{"formula": "Mg2Hg3Te5", "sg": "No. 44", "xc": "DFT-PBEsol", "enthalpy of formation [eV per atom]": -0.4}
{"formula": "Ru3AuAlB7", "sg": "No. 6", "case": "+1% biaxial strain in the (001) plane", "xc": "PET-MAD-S 1.6 (machine-learned potential)", "mean atomic volume [Å³ per atom]": 10}
{"formula": "InGa5P5As", "sg": "No. 156", "xc": "DFT-r2SCAN", "remark": "doubtful", "mean high-frequency relative permittivity": 10.09}
{"formula": "lead (Pb)", "sg": "No. 225", "case": "at 3 GPa", "xc": "DFT-PBEsol", "mean atomic volume [Å³ per atom]": 28, "lab value": "Pb (Fm-3m) at ambient pressure: volume = 30.33 Å³/atom (diffraction)"}
{"formula": "Fe2B", "sg": "I4/mcm", "xc": "PET-OMat-S (machine-learned potential)", "enthalpy of formation [eV per atom]": -0.3, "lab value": "formation enthalpy = -71 kJ/mol"}
{"formula": "strontium orthostannate (Sr2SnO4)", "sg": "No. 139", "case": "on the lattice of Sr2TiO4", "xc": "DFT-PBEsol", "remark": "without LO-TO splitting", "highest optical phonon frequency at Γ [cm-1]": 902}
{"formula": "titanium orthosilicate (TiSiO4)", "sg": "No. 216", "case": "+1.5% biaxial strain in the (001) plane, other dimensions held", "xc": "DFT-PBE", "avg. NN distance r_NN [Å]": 1.678, "d_min(Ti–first shell) [Å]": 1.829, "distance from Ti to its farthest first-shell neighbor [Å]": 1.829}
{"formula": "L10-ordered GaMn", "xc": "DFT-PBE", "remark": "not the ground state", "total magnetic moment per atom [μ_B/atom]": 0.0}
{"formula": "CuAlGaSe4", "sg": "No. 82", "xc": "DFT-r2SCAN", "mean atomic volume [Å³ per atom]": 23}
{"formula": "Ru3Ir", "sg": "Imm2", "case": "-1.6% biaxial strain in the (100) plane", "xc": "CHGNet 0.3.0 (machine-learned potential)", "mean atomic volume [Å³ per atom]": 14}
{"formula": "RuIr", "sg": "No. 123", "case": "+1.5% biaxial strain in the (001) plane", "xc": "DFT-PBEsol", "average DOS within approximately ±0.2 eV of the Fermi level [states/eV per atom]": 0.931, "avg. Fermi velocity v_F [10⁵ m/s]": 6.759, "E_strain [meV atom⁻¹]": 12.00, "mean biaxial stress (tension positive) [GPa]": 9.343}
{"formula": "MnTe", "sg": "P63/mmc", "case": "+2% uniaxial strain along [11-20]", "xc": "TPSS", "remark": "not the ground state", "calculated bandgap energy [eV]": 0.0, "lab value": "MnTe (P63/mmc): band gap = 1.3 eV (roughly, an indirect gap, at liquid-helium temperature, on a bulk sample)"}
{"formula": "MgMnO2", "sg": "No. 8", "xc": "DFT-PBE", "remark": "not the ground state; doubtful", "largest single-site spin moment (m_max) [μB]": 4.397}
{"formula": "Sr2TiNbSe6", "sg": "No. 164", "xc": "PET-OMAD-S (machine-learned potential)", "enthalpy of formation [eV per atom]": -1.3}
{"formula": "MgCuF4", "sg": "No. 65", "xc": "DFT-PBEsol", "average DOS within approximately ±0.2 eV of the Fermi level [states/eV per atom]": 0.525, "spin polarization P close to the Fermi level [%]": -100, "largest single-site spin moment (m_max) [μB]": 0.744}
{"formula": "zinc-blende AlP", "sg": "F-43m", "case": "-3% biaxial strain in the (110) plane", "xc": "GFN1-xTB (tight binding)", "remark": "without LO-TO splitting", "highest optical phonon frequency at Γ [cm-1]": 407, "lab value": "unstrained AlP (F-43m): zone-centre TO phonon = 54.3 meV, or 438 cm⁻¹"}
{"formula": "BaSrOSe", "sg": "No. 123", "xc": "MACE-MPA-0+D3(BJ) (machine-learned potential)", "enthalpy of formation [eV per atom]": -2.2}
{"formula": "AgBiCl4", "case": "sheet", "xc": "DFT-HSE06", "electron affinity χ [eV]": 4.3}
{"formula": "SnSi7", "sg": "P-43m", "xc": "DFT (LDA)", "remark": "without LO-TO splitting", "highest optical phonon frequency at Γ [cm-1]": 491}
{"formula": "YSc2Al2N5", "sg": "R-3m", "xc": "DFT-PBEsol", "mean atomic volume [Å³ per atom]": 11}
{"formula": "FeCl2", "sg": "Pnn2", "xc": "DFT-PBEsol", "density [g/cc]": 3.650, "avg. NN distance r_NN [Å]": 2.401, "cell parameter a [Å]": 5.507, "cell length b [Å]": 5.796, "cell length c [Å]": 3.612, "⟨d_NN⟩ (Fe site, 4-fold coordination) [Å]": 2.412, "lab value": "FeCl2 (hexagonal, R-3m): density = 3.16 g/cm³ (298 K)"}
{"formula": "HfZrTi2O8", "sg": "No. 12", "xc": "DFT-r2SCAN", "calculated E_g^dir [eV]": 2.784}
{"formula": "PtNiRu2", "sg": "C2/m", "xc": "DFT-PBE", "average DOS within approximately ±0.2 eV of the Fermi level [states/eV per atom]": 1.414, "avg. Fermi velocity v_F [10⁵ m/s]": 3.085}
{"formula": "PZT 50/50 (Pb2ZrTiO6)", "sg": "No. 225", "xc": "MACE-MPA-0 (machine-learned potential)", "mean atomic volume [Å³ per atom]": 14}
{"formula": "Ti3MoS2Se6", "sg": "No. 156", "xc": "rev-vdW-DF2", "enthalpy of formation [eV per atom]": -1.0}
{"formula": "TlFeSn2O6", "sg": "No. 99", "xc": "PBE+U", "largest single-site spin moment (m_max) [μB]": 3.740}
{"formula": "rock-salt calcium selenide", "xc": "DFT-PBEsol", "mean atomic volume [Å³ per atom]": 26}
{"formula": "Ta4AlC3", "sg": "No. 194", "xc": "DFT (LDA)", "average DOS within approximately ±0.4 eV of the Fermi level [states/eV per atom]": 0.309}
{"formula": "BiI3", "case": "sheet", "xc": "DFT-HSE06", "calculated E_g^dir [eV]": 3.462}
{"formula": "Ag3AuCu2Sn2", "sg": "No. 6", "xc": "DFT-PBEsol", "mean atomic volume [Å³ per atom]": 17}
{"formula": "AgAu3S2", "sg": "No. 12", "xc": "DFT-PBE", "⟨d_NN⟩ (Ag site, 12-fold coordination) [Å]": 3.294}
{"formula": "silica (SiO2)", "sg": "No. 9", "case": "+2.4% shear strain between [100] and [010]", "xc": "DFT (LDA)", "remark": "doubtful", "hole effective mass (harmonic mean over directions) [m_0]": 2.908}